DFT results

We ran B1WC on P substituting for O (site 4 of 4) in β-Li3TaO4 (C2/c) (1 in 16) and found that its computed maximum gap around the Fermi energy is 1.396 eV, its computed HOMO-LUMO energy gap ΔE$_{HL}$ is 1.276 eV, its total spin magnetic moment of the cell is 1 μ_B and its maximum atom-resolved spin moment is 0.339 μ_B. Measurements on undoped Li3TaO4 (C2/c) find a smallest direct gap of 4.85 eV (diffuse reflectance). When neutral Ni on the Mg site (Ni$_\text{Mg}$) in NiMgSi (P4/nmm) (48-atom cell) is calculated with MS-B86bl, the density of states N(E) averaged over approximately E$_F$ ± 0.4 eV is 0.531 states/eV per atom. We ran HSE06 on Na$_6$AsBi (P$\bar{6}$m2) and found that its formation enthalpy is -0.5 eV per atom. We ran MACE-MPA-0 (machine-learned potential) on a neutral In-on-As antisite in In2GaAsSb2 (P-4m2) (24-atom cell, from the pure elements) and found that its formation energy E$_f$ is 1.2 eV. We ran rVV10 on BiMgSrI (R$\bar{3}$m) and found that its elastic modulus C$_{13}$ is 13.58 GPa, its elastic modulus C$_{33}$ is 28.90 GPa, its elastic modulus C$_{44}$ is 11.49 GPa and its Poisson's ratio from the Hill-averaged bulk and shear moduli is 0.268. When the (10$\bar{1}$0) face of Sc$_2$MgN (P6$_3$/mmc) (13.9 Å film) is calculated with r²SCAN+rVV10, the density of states N(E) averaged over approximately E$_F$ ± 0.2 eV is 0.876 states/eV per atom. When a neutral Pt vacancy defect (Vac$_\text{Pt}$) in Al$_2$ZnPtCa (I4mm) (25-atom cell) is calculated with HSE06, the density of states N(E) averaged over approximately E$_F$ ± 0.4 eV is 0.404 states/eV per atom. When a neutral S vacancy defect (Vac$_\text{S}$) (site 8 of 9) in a sheet of ordered W$_{0.4}$Mo$_{0.6}$S$_{1.8}$Se$_{0.2}$ (30-atom cell) is calculated with optPBE-vdW (remark: doubtful), the VBM depth below vacuum is 5.7 eV. We ran HSE06 on a neutral Al vacancy defect (Vac$_\text{Al}$) (site 1 of 4) in Al$_4$GaB$_3$N$_8$ (Cm) (32-atom cell) (remark: doubtful: the cell, or its vacuum, may be too small for this result) and found that its computed maximum gap around the Fermi energy is 2.358 eV, its computed HOMO-LUMO energy gap ΔE$_{HL}$ is 1.702 eV, its total spin magnetic moment of the cell is 1 μ_B and its maximum atom-resolved spin moment is 0.582 μ_B. When a neutral Y vacancy defect (Vac$_\text{Y}$) in YSeF (P4/nmm) (24-atom cell) is calculated with DD-RSH-CAM (remark: doubtful), the computed maximum gap around the Fermi energy is 2.034 eV, the total spin magnetic moment of the cell is 0.500 μ_B and the maximum atom-resolved spin moment is 0.102 μ_B. When neutral Y on the Pt site (Y$_\text{Pt}$) (next to 8 Pt and 4 Y) in Pt$_6$CrY (P4/mmm) (32-atom cell) is calculated with r²SCAN, the density of states N(E) averaged over approximately E$_F$ ± 0.4 eV is 0.763 states/eV per atom, the spin polarization P close to the Fermi level is 37.55 %, the total spin magnetic moment of the cell is 12.43 μ_B and the maximum atom-resolved spin moment is 3.294 μ_B. We ran PBEsol+DMFT on Al$_3$Fe$_4$Ta (P4/mmm) and found that its largest persistent d-electron local moment in the paramagnet is 0.929 μ_B and its max. instantaneous d moment is 1.879 μ_B. We ran SOGGA on a neutral Sc vacancy (12-fold site) in Sc3Cu6Ga5 (C2/m) (28-atom cell, from the pure elements) (remark: doubtful: it includes the strain energy of another functional's geometry) and found that its formation energy E$_f$ is 3.2 eV. We ran r²SCAN+D3(BJ)-ATM on Sb replacing Se (Sb$_\text{Se}$) (site 1 of 2) in Sn$_3$S$_4$Se$_2$ (P3m1) (1 in 14) and found that its substitution energy is 2.2 eV. When a neutral O vacancy defect (Vac$_\text{O}$) (site 2 of 4) in Nb$_2$ZrMgO$_8$ (C2) (24-atom cell, from the pure elements) is calculated with HSE06 (remark: doubtful: it includes the strain energy of another functional's geometry), the formation energy E$_f$ is 5.4 eV. When a (10$\bar{1}$0) surface slab of Au$_3$Rh$_2$Y$_3$ (about 12 Å thick (on the ordered crystal's own axes)) is calculated with LDA, the vacuum work function is 3.7 eV. When Hf replacing Ba (Hf$_\text{Ba}$) in TaLaBa$_2$O$_6$ (R$\bar{3}$) (25% Hf) is calculated with TASK, the computed maximum gap around the Fermi energy is 3.671 eV and the computed HOMO-LUMO energy gap ΔE$_{HL}$ is 1.082 eV. When a 2D sheet of H$_2$P$_2$ZrO$_6$ (P$\bar{3}$) (2 layers) is calculated with r²SCAN+D3(BJ), the electron affinity (EA) is 1.9 eV. When NiPt$_2$Ti$_3$Si$_3$ (P3m1) is calculated with optB88-vdW, the computed maximum gap around the Fermi energy is 0.933 eV and the computed HOMO-LUMO energy gap ΔE$_{HL}$ is 0.933 eV. When Bi$_2$BaB$_2$O$_7$ (R32) is calculated with r²SCAN, the formation enthalpy is -2.2 eV per atom. When a neutral P vacancy defect (Vac$_\text{P}$) (site 1 of 6) in AlGa$_2$In$_3$P$_6$ (Pm) (24-atom cell) is calculated with HSE06 (remark: doubtful: the cells may be in different spin or electronic states, so their differences needn't come from the stated change), the computed maximum gap around the Fermi energy is 0.812 eV, the total spin magnetic moment of the cell is 0.000 μ_B and the maximum atom-resolved spin moment is 0.000 μ_B. When Ca2Au3Bi (P6/mmm) is calculated with GGA-PBEsol, the formation enthalpy is -0.6 eV per atom. When the (001) face of Al$_2$PdPt$_8$ (C2/m) (11.9 Å film) is calculated with WC (remark: doubtful: it includes the strain energy of another functional's geometry), the surface formation energy is 2.3 J m⁻². We ran TM on Sn replacing As (Sn$_\text{As}$) (next to 1 Cs, 3 K and 7 Rb) in ordered Cs$_{0.5}$Rb$_{1.5}$KAs (P3m1) (1 in 8) (remark: doubtful: it includes the strain energy of another functional's geometry) and found that its substitution energy is 1.4 eV. When Zr2Zn3 (Cmcm) is calculated with MACE-MPA-0 (machine-learned potential), the bulk modulus B$_0$ is 82 GPa. When FeNaFr$_2$Cl$_6$ (Fm$\bar{3}$m) is calculated with r²SCAN+rVV10, the computed energy gap is 1.7 eV. When a 2D sheet of Pt$_3$Hf$_2$S$_7$Se$_3$ (Cm) (1 layer) is calculated with HSE06+D3(BJ), the computed energy gap is 1.5 eV. We ran r²SCAN on the (100) surface of Pb5Se2Te3 (Immm) (4.4 Å film) (remark: doubtful: the cells may differ in a second way, such as a distortion that only some of them made, so their differences needn't come from the stated change) and found that its VBM depth below vacuum is 4.7 eV. We ran r²SCAN on neutral Te on the Sn site (Te$_\text{Sn}$) (next to 2 Sb, 2 Se and 2 Te) in ordered Sn$_2$SbTe$_{0.5}$Se$_{0.5}$ (Fmm2) (32-atom cell, from the pure elements) and found that its formation energy E$_f$ is 0.4 eV. We ran GGA-PBEsol on KSb (P2$_1$/c) and found that its lattice parameter along the a axis is 7.135 Å, its b lattice parameter is 6.961 Å and its lattice constant c is 13.32 Å. As measured, it has a = 7.156, b = 6.917, c = 13.355 Å (diffraction, on the paper's own axes). When the (11$\bar{2}$0) face of ordered Hf$_{0.25}$Zr$_{0.5}$Ti$_{0.25}$N (P3m1) (4.6 Å film) is calculated with r²SCAN+SOC (remark: doubtful: it includes the strain energy of another functional's geometry), the surface formation energy is 2.6 J m⁻². When BaSrAu3 (Amm2) is calculated with GGA-PBEsol, the volume is 28 Å3/atom.